According to r2SCAN, SrMgAlNbO6 (F-43m) has a median optical excitation energy of 8.842 eV. According to PBE0, Li2Ba2SbBi (P-6m2, hexagonal) has a calculated smallest valence-to-conduction band gap at the same k-point of 1.910 eV. According to HSE06, HfN (P63/mmc) (on the lattice of NbN) has a calculated Eg of 0.00 eV. As measured, unstrained HfN (Fm-3m) has a band gap of 0 eV (a metal, no gap). At the PBEsol level, InGaAlN3 (P3m1) (at 2.5 GPa) shows a lowest zone-center optical phonon frequency (negative if imaginary) of 90.65 cm^-1, a lattice thermal conductivity at 300 K, averaged over x, y and z of 67.56 W m-1 K-1, an in-plane (⊥ c) lattice thermal conductivity at 300 K of 80.64 W m-1 K-1, a c-axis phonon thermal conductivity κph at T = 300 K of 41.39 W m-1 K-1 and an orientation-averaged phonon thermal conductivity at 300 K for isotopically pure material of 69.46 W m-1 K-1. At the TASK level, Na3Bi2SbTe6 (C2/m) shows an effective mass of electrons of 0.20 m_e. According to MS2, Be5Ti (P6/mmm, hexagonal) has a heat of formation of -0.19 eV per atom. At the r2SCAN+rVV10 level, TaMo2N (Cmmm, orthorhombic) shows an atomic volume of 13.8 Å3/atom. At the BEEF-vdW level, ZnInGaTe4 (I-4, tetragonal) shows a lowest zone-center optical phonon frequency (negative if imaginary) of 47.68 cm^-1. According to HSE06, Cu2PtNiAl2 (P4mm) has a calculated Eg of 0.00 eV. At the PBEsol level, Hf2N2Se (P63/mmc) (+1.5% biaxial strain in the (0001) plane) shows an E(ε) − E(0) of 7.070 meV per atom and an average in-plane normal stress (+ tensile, − compressive) of 5.027 GPa. According to rVV10, WSSe (P-6m2, hexagonal) has a lowest zone-center optical phonon frequency (negative if imaginary) of 22.59 cm^-1. At the PBEsol level, NaBiS2 (R-3m) (on the lattice of NaBiSe2) (remark: without LO-TO splitting) shows a highest optical phonon frequency at Γ of 227 cm^-1. At the r2SCAN level, YCuTe2O8 (P-1, triclinic) shows a N(E) within ~0.4 eV of EF of 0.196 states/eV per atom, a Hill shear modulus of 48.26 GPa, an E_Hill of 123.4 GPa, a Poisson's ratio from the Hill-averaged bulk and shear moduli of 0.278, a longitudinal wave speed cL in a polycrystal of 5.221 km/s and a transverse wave speed cT in a polycrystalline solid of 2.894 km/s. According to r2SCAN, MoZnB4 (Immm, orthorhombic) has a heat of formation of -0.01 eV per atom. At the PBEsol level, Mg3PtGa3Ge2 (P-62m) shows an atomic volume of 17.5 Å3/atom. At the SG4 level, indium orthophosphate (I-4, tetragonal) shows a bulk elastic modulus of 17 GPa. In experiments on InPO4 (Cmcm), the bulk modulus is 97 GPa (powder, synchrotron XRD in a diamond anvil cell). At the r2SCAN level, Ca4GeS5 (I4) (at 2 GPa) shows an a of 8.866 Å, a lattice parameter c of 5.620 Å, a crystallographic density Dx of 2.956 g cm⁻³, a mean nearest-neighbor separation of 2.713 Å and a ⟨dNN⟩ (Ca site, 6-fold coordination) of 2.812 Å. According to HSE06, ScAgIn (Pm, monoclinic) has an atomic volume of 21.1 Å3/atom. At the PBE0-1/3 level, Sr2BeN2 (I4/mmm, tetragonal) (on the lattice of Ca2BeN2) shows a calculated smallest valence-to-conduction band gap at the same k-point of 3.377 eV. At the HSE06 level, VPd2Cu (P4/mmm, tetragonal) shows a N(E) within ~0.2 eV of EF of 0.672 states/eV per atom, an average electron speed at the Fermi level of 4.307 10⁵ m/s, a Hill shear modulus of 68.27 GPa, an E_Hill of 181.5 GPa, an elastic stiffness c11 of 296.3 GPa and an elastic stiffness c12 of 108.8 GPa. According to WC, Lu5YO9 (P31m, trigonal) (remark: doubtful: it includes the strain energy of another functional's geometry) has a heat of formation of -3.76 eV per atom. According to M05-2X, digold sulfide (Pn-3m, cubic) (at 1 GPa) has a calculated Eg of 5.28 eV. According to HSE06+BSE, silicon(IV) oxide (I-4, tetragonal) has an exciton binding energy (lowest direct state) of 1.525 eV and an index of refraction n at a wavelength of 589 nm accounting for electron-hole attraction of 1.471. Experiment gives SiO2 (quartz, P3121) a refractive index of 1.553 (at 589.3 nm, 293 K). Experiment gives SiO2 (α-quartz, P3121) an exciton binding energy of 0.6 eV (single crystal, approximate, absorption edge minus first exciton peak). At the r2SCAN level, NaSnH (P21/m) (remark: without LO-TO splitting) shows a highest optical phonon frequency at Γ of 1463 cm^-1.